Formula, Symmetry, Case, Functional, Remark, Result, experiment
V2Ti4C3N3, P3m1, -, r2SCAN meta-GGA, doubtful: two programs disagree under PBEsol, density of states within about 0.4 eV of the Fermi level 0.508 states/eV per atom; largest spin moment on one atom 0.626 μB, -
CdHg2Te3, F222, -, DFT (PBEsol), -, density of states within about 0.2 eV of the Fermi level 0.373 states/eV per atom, -
Cu4Si, I4/m, -0.5% uniaxial strain along [110], DFT-LDA, -, density of states within about 0.2 eV of the Fermi level 0.254 states/eV per atom, -
Pb4CdS3Se2, R3m, -, r2SCAN meta-GGA, -, volume 26 Å³/atom, -
Ge2ZrSnO6, Pm, -, MS1, -, calculated smallest direct gap 2.987 eV, -
Sc3Al2N5, I-4m2, -, B3PW91, -, calculated smallest direct gap 3.678 eV, -
Nb2Mo5, C2/m, -, DFT (PBEsol), -, bulk modulus 252 GPa, -
LiIr2AuO6, R3, -, MACE-MPA-0 (machine-learned potential), -, elastic constant C44 60.89 GPa; Poisson's ratio (Hill average) 0.377; longitudinal speed of sound in a polycrystal 4.725 km/s; transverse speed of sound in a polycrystal 2.099 km/s; elastic Debye temperature 316.6 K, -
C6Br4S4, P21/c, -, r2SCAN+D3(BJ), -, lowest optical phonon at the zone centre (negative if imaginary) 12.86 cm⁻¹, -
Al3B2P5, I-4m2, on the lattice of Al3B2As5, B1WC, -, calculated band gap 1.7 eV, -
Ga3B3N4As2, Amm2, -, SCAN+rVV10, -, volume 14 Å³/atom, -
C9H3Cl2NO2S, C2/c, -, r2SCAN+D3(BJ), -, lattice constant a 18.21 Å; lattice constant b 5.813 Å; lattice constant c 18.77 Å; density 1.857 g/cm³; mean distance to the nearest neighbour 1.322 Å; β of the conventional cell 110.5 °, "a = 18.03 Å (single crystal, 120 K, single-crystal X-ray diffraction, on the paper's own axes)"
ScWN3, R3c, -, vdW-DF3-opt1, without LO-TO splitting, highest zone-center phonon frequency 940 cm-1, -
TaV2Nb2Si10, I4/mmm, -, OFR2, -, density of states within about 0.4 eV of the Fermi level 0.372 states/eV per atom, -
Gd2PtAl4Si2, I4/mmm, -, PET-OMat-S (machine-learned potential), without LO-TO splitting, highest zone-center phonon frequency 364 cm-1, -
C6H4BCl3N2S, C2/m, -, HSE06+D3(BJ), -, formation energy -0.3 eV/atom, -
Pb2Ti3O8, C2/m, -, HSE06 hybrid DFT, -, calculated band gap 2.9 eV, -
Mo2InC, R3m, -, PET-OMAD-S (machine-learned potential), without LO-TO splitting, highest zone-center phonon frequency 616 cm-1, -
ScInS2, R3m, 3 GPa, HSE06 hybrid DFT, -, calculated band gap 0.6 eV, -
W6AgSe8, R-3, -, r2SCAN meta-GGA, -, density 9.658 g/cm³; mean distance to the nearest neighbour 2.555 Å; lattice constant a 9.830 Å; lattice constant c 11.36 Å; mean distance from the W site to its 9 nearest neighbours 2.649 Å, -
Cd3ZnTe2Se2, Pm, "P1 configuration, 58% heteroatomic pairs", DFT (PBEsol), -, formation energy -0.5 eV/atom, -
Fe6AlSi, P4/mmm, -, DFT (PBEsol), without LO-TO splitting, highest zone-center phonon frequency 370 cm-1, -
CoAu4Mg3, I4/mmm, -, r2SCAN meta-GGA, -, formation energy -0.4 eV/atom, -
SrTaNO2, Pmc2_1, uniaxial strain ∥ [010]: +2%, LC-ωPBE, -, calculated band gap 7.4 eV, "unstrained SrTaNO2 (perovskite, I4/mcm): optical gap 2.1 eV (powder, from absorption onset wavelength, diffuse reflectance)"